Simulation summary

Task: estimate the PBEsol result for Zn8S5Se2Te in P3m1 (-0.75% biaxial strain in the (0001) plane) (remark: doubtful: the gap is so narrow that the bands may be crossed or inverted).
Answer: theoretical bandgap energy 0.10 eV

Q: What does HSE06 give for MgMnRu₂ in R3̄m?
A: The net magnetic moment μ is 0.37 μ_B/atom.

Q: What does optB88-vdW give for Zr₂NbS₃Te₃ in P3m1?
A: The mean density of states in a window of roughly ±0.2 eV centred on EF is 0.559 states/eV per atom.

Task: estimate the LDA (VWN) result for Mn₇Ge in Fm3̄m.
Answer: net magnetic moment μ 2.57 μ_B/atom

Q: What does r²SCAN give for tetragonal AgGaS₂ (remark: doubtful: two programs disagree under PBEsol)?
A: The lattice parameter c is 10.40 angstrom and the smallest first-neighbour distance of sulfur is 2.287 angstrom.
Measurements on AgGaS2 (I-42d) find c = 10.28 Å.

Task: estimate the SG4 result for Co₃NiIn₁₂ in Amm2 (at 6 GPa).
Answer: mean density of states in a window of roughly ±0.4 eV centred on EF 0.402 states/eV per atom

Q: What does rev-vdW-DF2 give for Mg₃HfCo₈ in P3m1 (remark: doubtful: it includes the strain energy of another functional's geometry)?
A: The ΔEf is -0.14 eV atom⁻¹.

Task: estimate the PET-OMat-S (machine-learned potential) result for HfMn₂Cu in P4/mmm.
Answer: G_Hill 42.11 GPa, E_VRH 111.2 GPa, elastic stiffness constant C11 141.5 GPa, elastic stiffness constant C12 119.2 GPa, elastic stiffness constant C13 70.26 GPa and elastic stiffness constant C33 139.3 GPa

Q: What does r²SCAN give for LuCu₅ in F4̄3m (on the lattice of UCu5)?
A: The frequency of the lowest Γ-point optical mode (negative values denote imaginary frequencies) is 95.85 1/cm.

Task: estimate the PBEsol result for monoclinic SrC₂.
Answer: G_Hill 14.09 GPa, E_VRH 38.50 GPa, Poisson's ratio (Hill) 0.366, polycrystalline P-wave velocity 4.483 km/s and isotropic aggregate VS 2.063 km/s

Task: estimate the LDA result for RuP4 in C2221.
Answer: atomic volume 15.0 A^3/atom
In the lab, RuP4 (P-1) shows a volume of 15.44 Å³/atom (diffraction).

Task: estimate the PBEsol result for Sn4As3P in Pm-3m.
Answer: frequency of the lowest Γ-point optical mode (negative values denote imaginary frequencies) 39.39 1/cm

Q: What does LAK give for V5Ru4Ir in P4/mmm (remark: doubtful: it includes the strain energy of another functional's geometry)?
A: The ΔEf is -0.33 eV atom⁻¹.

Q: What does PBEsol+DMFT give for ZnTiBr₆ in R3̄?
A: The maximum long-time d-shell magnetic moment in the paramagnetic phase is 0.000 μB and the largest instantaneous d-shell moment m_inst is 1.352 μB.

Task: estimate the PBEsol+DMFT result for Ca₃Cu₂O₅ in Immm (-1% biaxial strain in the (010) plane) (remark: doubtful: the run may have ended in a false, metastable or unconverged electronic or spin state).
Answer: maximum long-time d-shell magnetic moment in the paramagnetic phase 0.489 μB, largest instantaneous d-shell moment m_inst 0.854 μB and effective mass enhancement 4.537

Task: estimate the MS2 result for TiRuPd₂Si₅ in P3m1.
Answer: mean density of states in a window of roughly ±0.2 eV centred on EF 0.384 states/eV per atom

Q: What does DD-PBE0 give for C₄H₁₂Si in Pnma (at 4 GPa)?
A: The theoretical min. direct gap is 9.746 eV.

Task: estimate the SCAN+rVV10 result for ZrS₃ in P2₁/m (-2.25% uniaxial strain along [001]).
Answer: conduction-band effective mass 0.78 m₀

Task: estimate the PET-OMAD-S (machine-learned potential) result for RbHgBr3 in Pm-3m (remark: without LO-TO splitting).
Answer: highest optical phonon frequency at Γ 155 1/cm

Task: estimate the PET-MAD-S 1.6 (machine-learned potential) result for NiCo2S4 in Fd-3m (-1% biaxial strain in the (001) plane).
Answer: elastic strain energy 2.009 meV/atom and ⟨σ∥⟩ (tension positive) -2.329 GPa

Q: What does LDA give for ZrMnGe in P6̄2m (spins parallel) (remark: doubtful: it relaxed to a cell whose proportions differ from the given one's by over 8%)?
A: The mean density of states in a window of roughly ±0.2 eV centred on EF is 0.597 states/eV per atom and the highest spin magnetic moment among all atomic sites is 0.000 μB.

Task: estimate the r2SCAN+SOC result for Hf6Bi2As in P-62m.
Answer: ΔEf -0.37 eV atom⁻¹

Q: What does PBEsol give for AgIn₅ in Cmmm (+1.6% biaxial strain in the (100) plane)?
A: The mean density of states in a window of roughly ±0.2 eV centred on EF is 0.427 states/eV per atom, the elastic strain energy is 2.314 meV/atom and the ⟨σ∥⟩ (tension positive) is 0.871 GPa.

Q: What does HSE06 give for MoGe₂ in P6₂22 (-1.5% biaxial strain in the (0001) plane)?
A: The theoretical bandgap energy is 0.45 eV.
In experiments on unstrained MoGe2 (phase not stated), the band gap is 0 eV (metallic, no gap).